Calculated properties

| crystal | case | theory | V/N [Å^3/atom] | expt. |
|---|---|---|---|---|
| layered α-AlLiO2 | -1.2% isotropic strain within the (0001) plane | PBEsol | 7.9 | unstrained AlLiO2 (P41212): volume 10.52 Å³/atom (diffraction) |